First-principles data

Within r²SCAN, ZrTiSi₄ in F222 (+0.8% (010) biaxial strain) is found to have a volume of 15.6 Å³ per atom. Within GGA-PBEsol, MgZn3O4 in P3m1 (-1% uniaxial strain along [0001]) (remark: doubtful) is found to have a mean electronic relative permittivity of 4.426 and a long-wavelength refractive index (mean over directions) of 2.104. A nanosheet of arsenious sulfide (As₂S₃) (uniaxial ΔL/L0 = +1% along the in-plane direction orthogonal to a shortest lattice vector) was studied in PBE+D3(BJ), where its ionization potential equals 5.60 eV. ZrV₂ in I4/mmm was studied in GGA-PBEsol, where its volume equals 16.1 Å³ per atom. Measurements on ZrV2 (Fd-3m) find a volume of 17.15 Å³/atom (diffraction).